AlAuNi (I-4m2, no. 119)
functional: MACE-MPA-0 (machine-learned potential)
atomic volume: 17.0 Å^3/atom

Li3N (lithium nitride) (P6/mmm, no. 191)
functional: DFT (PBE)
atomic volume: 11.1 Å^3/atom
experiment: volume = 11.36 Å³/atom (diffraction)

Sn2CaBaO6 (P4/mmm, no. 123)
functional: MACE-MPA-0 (machine-learned potential)
C44: 69.52 GPa

AuHO (Aem2, no. 39)
functional: PBE+D3(BJ)
remark: doubtful: the gap is so narrow that the bands may be inverted
average electron effective mass: 0.71 m₀

ordered GaSe0.5S0.5 (P-6m2, no. 187)
functional: revPBE+D3(BJ)
average electron effective mass: 0.17 m₀

Zn4Fe3 (C2/m, no. 12)
functional: revPBE
density of states within about 0.2 eV of the Fermi energy: 0.549 states/eV per atom
spin polarization around the Fermi energy: -29.86 %
largest on-site spin moment: 2.270 Bohr magnetons

Mg2Hf3O8 (P63mc)
functional: SevenNet-l3i5 (machine-learned potential)
C44: 36.24 GPa
ν (Hill average): 0.300
longitudinal wave velocity of the polycrystalline aggregate: 5.313 km s⁻¹
aggregate shear-wave velocity VS: 2.841 km s⁻¹
Debye characteristic temperature from elastic data: 405.5 K

VMoSe4 (P-6m2, no. 187), -0.75% equibiaxial strain in (0001)
functional: rev-vdW-DF2
magnetic moment per atom: 0.13 μ_B/atom

fcc iron (Fm-3m, no. 225)
functional: DFT (r2SCAN)
remark: not the ground state; doubtful
atomic volume: 12.1 Å^3/atom
experiment: volume = 11.58 Å³/atom (diffraction)

Ta2LiRbO6 (Amm2, no. 38), biaxially strained by -3% in the (001) plane, cell otherwise fixed
functional: mBJ
calculated band gap: 3.83 eV

BiCuCl4 (C2/m, no. 12)
functional: PBE+D3(BJ)
crystallographic density Dx: 4.511 g cm⁻³
average distance from each atom to its closest neighbor: 2.622 Å
lattice parameter along the a axis: 11.96 Å
lattice parameter b: 3.826 Å
cell length c: 6.709 Å
interaxial angle β in the conventional cell: 96.52 °

Al5BN6 (R3, no. 146), +2.4% [0001] uniaxial strain
functional: DFT (PBEsol)
energy relative to the unstrained structure: 5.631 meV/atom
uniaxial tensile stress (negative in compression): 8.081 GPa